Simulation summary

amorphous InGaZnO₄ with a low mass density of 5.53 g cm⁻³, O atom (neighbours Ga at 1.84 Å (which has 3 O), Zn at 1.94 Å (4 O), Zn at 1.95 Å (4 O), Zn at 2.36 Å (5 O); 3.33 Å from the defect) at an O vacancy (charge 0; the missing O was bonded to 2 Ga and 3 Zn; nearest metals Zn at 1.7 Å, Ga at 1.7 Å, Ga at 2.3 Å, Zn at 2.4 Å and Zn at 2.5 Å) by r2SCAN ΔSCF (remark: not checked against measurements; a learned potential made the glass) -> oxygen 1s core-level binding energy minus its mean value in the film without defects -0.44 eV
BeO (#186), 1/3[11̄00](0001) slip, glide-set plane, compressed 3% along the slip-plane normal, with the work term of that constant normal stress included in the energy by DFT-r2SCAN -> slip vector magnitude 1.554 Å
clean AlN(101̄0) surface, Cl atom (bonded to Hf, and to Al of the surface; one of 4 alike) of intact adsorbed HfCl4, at a coverage of 1.08/nm² by HSE06 ΔSCF on r2SCAN+rVV10 geometries (remark: its lab check passed, but had no case like this) -> Cl 2p3/2 core ionization energy (relative to the vacuum level of the surface with no adsorbate, calibrated using one experimental peak) 204.46 eV
amorphous SiO2 with 4.1 OH per nm², reaction O-H* + HfCp(NMe2)3 → O-Hf(C5H5)(NMe2)2* + HNMe2 (HfCp(NMe2)3 = (cyclopentadienyl)tris(dimethylamido)hafnium) at a full inhibitor layer of butyl(dimethylamino)dimethylsilane (bound by SiMe2(nBu)(NMe2) + H* → SiC6H15* + C2H7N; 2.1 per nm²), less one molecule per cell,, 1.45 nm² cell, gas at 10 Pa by transition-state theory on ωB97M-V//r2SCAN+rVV10 (remark: not checked against measurements; an unconfirmed saddle; one patch of a glass that a learned potential made; the slab has a lower form; with estimated vibrations) -> Arrhenius activation energy for reaction from the adsorbed state (250 °C) 0.10 eV, decadic logarithm of the rate coefficient in s⁻¹ for reaction out of the adsorbed state at 250 °C 10.8, lg(k_rev/s⁻¹), T = 250 °C 2.4, log10 of the reactive sticking probability at 250 °C 0.0
the gas-phase dissociative electron attachment e⁻ + AlMe(acac) → Al(acac)⁻ + CH3, acac: acetylacetonato by B2GP-PLYP-D3(BJ)//ωB97X-D3(BJ) (remark: not checked against measurements) -> thermodynamic threshold (T = 0 K) 1.31 eV
c-Si, tantalum at a substitutional site (TaSi) by r2SCAN with HSE06 band edges (remark: such peaks were too low in GaN) -> peak photon energy emitted if electron capture by the +1 charge state is radiative 0.40 eV
reaction Ni(dmap)2(g) + 3 SiH2Cl2(g) → NiSi2(s) + CH3N(CH3)CH2C(CH3)O(g) + CH3NCH2(g) + SiCl2(g) + 3/2 C2H2(g) + 5/2 H2(g) + 4 HCl(g) + H2O(g), dmap: 1-dimethylamino-2-propoxide by ωB97M-V with measured sublimation enthalpies and rev-vdW-DF2's formation energy of the solid (remark: this method missed its lab check) -> heat of reaction at 298 K (ΔH) 7.96 eV
wurtzite GaN with Sc on 25% of the cation sites, (0001) film at +2% biaxial strain, one quasi-random Ga36Sc12N48 cell, lowest unconstrained path found for polarization reversal in 48 formula units by HSE06 on r2SCAN+rVV10 geometries (remark: not checked against measurements) -> energy barrier for polarization reversal 79.6 meV per formula unit
gas-phase reaction AsH2(OH) → AsH2 + OH by PBE0-D3(BJ) (remark: not checked against measurements) -> bond dissociation energy at 298 K (as an enthalpy) 313.0 kJ mol⁻¹, reaction entropy at 298 K and 1 bar 146 J/(mol K)
aqueous-phase conversion of [CaF(H₂O)₇]⁺ to [CaF(OH)(H₂O)₆] with release of H⁺ by ωB97M-V/C-PCM//B3LYP-D4 with no outer waters and a literature proton hydration energy (remark: the same calculation in ωB97M-V/SMD missed its lab check) -> −log₁₀ Ka (T = 25 °C) 16.2
gas-phase reaction Li(NEt2) → Li + NEt2 by ωB97M(2)//PBE0-D3(BJ) (remark: not checked against measurements) -> bond dissociation energy at 298 K (as an enthalpy) 247.3 kJ mol⁻¹
gaseous CH2NH2, name: aminomethyl radical by PBE0-D3(BJ)//ωB97X-D3(BJ) -> adiabatic ionization energy 6.39 eV
monoclinic CuF2 (P21/c) by RPBE//rev-vdW-DF2 (remark: open d shells are described poorly without a U; only collinear orders in a small cell were searched) -> net magnetic moment per f.u. 0.00 μB, largest site-resolved magnetic moment 0.63 μB; vs observed: ordered moment 0.75 μB (monoclinic distorted rutile, for Cu, neutron powder diffraction)
Ru(0001) (bare) versus SiOCH, represented by methylated amorphous SiO₂ with 2.8 Si–CH₃ and 1.4 OH per nm², initial uptake of bis(ethylcyclopentadienyl)ruthenium after the inhibitor butanal (100 Pa; a full layer wherever it stays), at 10 Pa precursor by transition-state theory on r2SCAN+rVV10 (no better than guessing on published processes) (remark: this method missed its lab check on sticking probabilities; first steps on ideal surfaces, not a film's selectivity; one patch of a glass that a learned potential made; the slab may have a lower form; this approach missed its lab check on selectivity; uptake on Ru(0001) is rough; uptake on SiOCH may be too high) -> log10 of the uptake selectivity for Ru(0001) over SiOCH (ratio of rates) at 250 °C 7.5, log10 of the uptake selectivity for Ru(0001) over SiOCH (ratio of rates) at 350 °C 5.4
pristine p(2×2)-reconstructed Ge(100) with buckled dimers, Cl atom (bonded to Hf, and to Ge of the surface) of intact adsorbed HfCl4, at a coverage of 0.78/nm² by r2SCAN ΔSCF on r2SCAN+rVV10 geometries (remark: its lab check passed, but had no case like this) -> Cl 2p3/2 core ionization energy (relative to the vacuum level of the surface with no adsorbate, calibrated using one experimental peak) 204.09 eV
gas-phase dissociative ionization e⁻ + InMe(OMe)2 → InMe(OMe) + OCH3⁺ (rearranged) + 2 e⁻ by ωB97M-V//ωB97X-D3(BJ) (remark: not checked against measurements) -> thermodynamic threshold (T = 0 K) 10.23 eV
the reaction Ti(N(CH3)2)2Cl2* + Si* → Ti(N(CH3)2)2Cl* + SiCl* on Si-terminated C54-TiSi2(111) by RPBE//rev-vdW-DF2 (remark: the surface itself rearranges; the barrier may be too low, as DFT didn't follow the whole path) -> activation energy relative to the separately adsorbed reactants 0.65 eV
pristine W(110), reaction Hf(OtBu)4 → Hf(OtBu)3* + OtBu* (Hf(OtBu)4 = tetrakis(tert-butoxo)hafnium) at a full inhibitor layer of (dimethylamino)trimethylsilane (bound by SiMe3(NMe2) → SiC5H14N* + ½ H2; 2.0 per nm²), 1.48 nm² periodic slab model by r2SCAN+rVV10 (remark: not checked against measurements; from a constrained structure, not a true saddle; the inhibitors move aside, over an unknown barrier) -> transition-state level, with the zero of energy at the separated reactants 3.07 eV, barrier height measured from the adsorbed state 3.85 eV, TS energy on the inhibited surface relative to that on the uninhibited surface, each at its best site 5.98 eV
amorphous Al2O3 with 7.2 OH per nm², Mo(CO)6 adsorbed on a full inhibitor layer of HCOOH (bound by HCOOH + OH* → CHO2* + H2O; 4.5 per nm²), 1.11 nm² cell by transition-state theory on HSE06-D3(BJ)//r2SCAN+rVV10 (remark: not checked against measurements; one patch of a glass that a learned potential made; the slab has a lower form; with estimated vibrations) -> activation energy of non-dissociative desorption at 250 °C (Arrhenius) 0.54 eV, log10 k_des (k_des in s⁻¹) for desorption of the intact molecule at 150 °C 10.0, log10 k_des (k_des in s⁻¹) for desorption of the intact molecule at 250 °C 11.3, log10 k_des (k_des in s⁻¹) for desorption of the intact molecule at 350 °C 12.1
S substituting for Al at the Σ3 (112)[1-10] symmetric tilt grain boundary in CsCl-type RuAl, 2.29 solute atoms per nm² by r2SCAN + Landauer transport (remark: this method missed its lab check on pure metals' clean boundaries; may not be converged) -> solute-induced increase in specific grain boundary resistance 0.152 fΩ m², RA 0.807 fΩ m², mean electron reflection probability 52.5 %, Landauer conductance per unit area 0.6501 ×10¹⁵ S/m²
N dangling bond (backed by three Ga) with added H near the interface of Al2O3 on Al0.25Ga0.75N(0001), Al₂O₃/Al₀.₂₅Ga₀.₇₅N interface 2, nitrogen-polar (0001̄) orientation of the Al₀.₂₅Ga₀.₇₅N, 1.2 Å into the Al₀.₂₅Ga₀.₇₅N by HISS (remark: one site in one model; a lower structure may be missing; not checked against measurements) -> energy released on binding a free H atom, with the defect in charge state 0 both before and after 4.83 eV, H binding energy Eb (free-atom reference, EF at the Al₀.₂₅Ga₀.₇₅N VBM, positive = bound) 4.83 eV, energy gain on capture of a neutral H atom from vacuum (Fermi level at the centre of the Al₀.₂₅Ga₀.₇₅N gap, positive if exothermic) 4.52 eV, energy gain on capture of a neutral H atom from vacuum (Fermi level at the Al₀.₂₅Ga₀.₇₅N conduction-band minimum, positive if exothermic) 2.22 eV
gaseous MoOBr⁻, triplet, anion of: bromooxomolybdenum by B2GP-PLYP-D3(BJ)//ωB97X-D3(BJ) (remark: the singlet is spin-contaminated, so the true gap is probably about twice this; a ground state's spin is unsure) -> electronic energy difference (singlet minus triplet) 0.31 eV
missing O atom near the interface of amorphous Al₂O₃ with amorphous InGaZn₄O₇, interface 1, depth 0.1 Å into a-Al₂O₃, CN(Al) = 2, CN(Zn) = 2, Fermi energy at the a-InGaZn₄O₇ VBM, molecular O₂ as reference by DFT-HSE06 (remark: one site in one model; not checked against measurements) -> defect formation energy in charge state +1 2.75 eV
polar o-Hf₀.₅Zr₀.₅O₂ with 12.5% of the cations replaced by Sn, zero stress, one Hf₁₄Zr₁₄Sn₄O₆₄ special quasirandom structure (SQS) by r2SCAN+rVV10 -> V/N_cation 33.55 Å^3, average polar distortion amplitude per anion, measured from the fluorite positions 0.270 Å